How well do first-principles methods describe CuAlGeSe4 (I-4)?

Lattice constant a
- calculated, GGA-PBEsol: 5.465 Å
- measured: 5.565 Å (295 K, powder X-ray diffraction)

Lattice constant c
- calculated, GGA-PBEsol: 10.65 Å
- measured: 10.682 Å (295 K, powder X-ray diffraction)